Simulation summary

PBE+D3(BJ) gives trigonal NbS2 [P-3m1] ((0001)-plane biaxial strain: +1%) an electronic density of states near the Fermi level (within about 0.2 eV) of 0.583 states/eV per atom, an avg. Fermi velocity vF of 4.575 10⁵ m/s, a strain-induced change in total energy of 2.171 meV atom⁻¹ and an average of the two in-plane principal stresses (tension taken as positive) of 1.919 GPa.
PBE+D3(BJ) gives monoclinic HfVSe4 [C2/m] an electronic density of states near the Fermi level (within about 0.2 eV) of 0.485 states/eV per atom, a spin polarization P close to the Fermi level of 71.17 % and a maximum atom-resolved spin moment of 1.189 μB.
Experiment gives CoNi3 (Fm-3m) an ordered moment of 1.9 μB (for Co, neutron diffraction). DFT-PBEsol predicts that CoNi3 [R-3m] has an electronic density of states near the Fermi level (within about 0.2 eV) of 1.229 states/eV per atom, an avg. Fermi velocity vF of 2.942 10⁵ m/s, a spin polarization P close to the Fermi level of -73.59 % and a maximum atom-resolved spin moment of 1.687 μB.
DFT (LDA) gives orthorhombic InAu3Se2 [Pmmm] (remark: doubtful: the k-mesh, or the interpolation on it, may be too coarse) an electronic density of states near the Fermi level (within about 0.2 eV) of 0.357 states/eV per atom.
In experiments on VN (Fm-3m), the shear modulus is 159 GPa (isotropic average) and the Young's modulus is 357 GPa (NaCl type). In experiments on VN (Fm-3m), the C11 is 533 GPa (film, line-focus acoustic microscopy) and the C12 is 135 GPa (film, line-focus acoustic microscopy). DFT-PBE predicts that cubic VN has an electronic density of states near the Fermi level (within about 0.2 eV) of 0.872 states/eV per atom, an avg. Fermi velocity vF of 4.250 10⁵ m/s, an arithmetic mean of the Voigt and Reuss shear moduli of 156.8 GPa, a modulus of elasticity (Hill average) of 403.4 GPa, an elastic constant C11 of 609.0 GPa and an elastic constant C12 of 166.4 GPa.
DFT (LDA) gives cubic V3Ge [Pm-3m] (cell parameters taken from Nb3Ge) an electronic density of states near the Fermi level (within about 0.2 eV) of 1.482 states/eV per atom.
DFT (LDA) gives orthorhombic La2ScTa [Pmm2] an electronic density of states near the Fermi level (within about 0.2 eV) of 1.288 states/eV per atom.
r²SCAN+rVV10 predicts that monoclinic CoPt2NiAl4 [Pm] has an electronic density of states near the Fermi level (within about 0.2 eV) of 0.286 states/eV per atom.